Simulation summary

Crystal & Symmetry & Method & Result & experimental value \\
\hline
Cu2HgIn2S5 & Cm & hybrid DFT (HSE06) & computed direct gap E_g^dir 0.78 eV & - \\
CdIn4As4Se & R3m & HSE06+D3 & computed direct gap E_g^dir 0.58 eV; computed E_g (with SOC) 0.45 eV; crystallographic density D_x 5.75 g/cm^3; decomposition energy ΔE_d (compound minus competing phases) 10 meV atom⁻¹ & - \\
SrZnB2O5 & C2 & hybrid DFT (HSE06) & computed direct gap E_g^dir 6.12 eV & - \\
Ba3In2O5Cl2 & I4/mmm & hybrid DFT (HSE06) & computed direct gap E_g^dir 3.96 eV & - \\
CsBaVSe4 & P21/m & hybrid DFT (HSE06) & computed direct gap E_g^dir 2.03 eV & - \\
magnesite (MgCO3) & R-3c & r2SCAN+rVV10 & computed direct gap E_g^dir 6.39 eV & - \\
Tl2Cu2SnS4 & Ibam & hybrid DFT (HSE06) & computed direct gap E_g^dir 1.54 eV; computed E_g (with SOC) 0.86 eV & band gap 1.4 eV (powder) \\
SrAgAsO4 & Pnma & hybrid DFT (HSE06) & computed direct gap E_g^dir 3.74 eV; crystallographic density D_x 5.18 g/cm^3 & - \\
AgHg2InTe4 & I-42m & hybrid DFT (HSE06) & computed direct gap E_g^dir 0.48 eV; computed E_g (with SOC) 0.20 eV & - \\
Zn3MoN4 & Pmm2 & hybrid DFT (HSE06) & computed direct gap E_g^dir 2.02 eV; crystallographic density D_x 5.75 g/cm^3 & - \\
CaSiO3 & P21/c & hybrid DFT (HSE06) & computed direct gap E_g^dir 6.75 eV & - \\
NaGaCl4 & P212121 & hybrid DFT (HSE06) & computed direct gap E_g^dir 5.89 eV & - \\
Bi4O4Se3 & P4/mmm & hybrid DFT (HSE06) & computed direct gap E_g^dir 1.38 eV & - \\
RbLaO2 & R-3m & DFT (r2SCAN) & computed direct gap E_g^dir 3.87 eV & - \\
Rb3NaRu2O8 & P-3m1 & DFT (r2SCAN) & computed direct gap E_g^dir 1.31 eV & - \\
scheelite-type SrMoO4 & I41/a & hybrid DFT (HSE06) & computed direct gap E_g^dir 5.23 eV; computed E_g (with SOC) 5.23 eV & - \\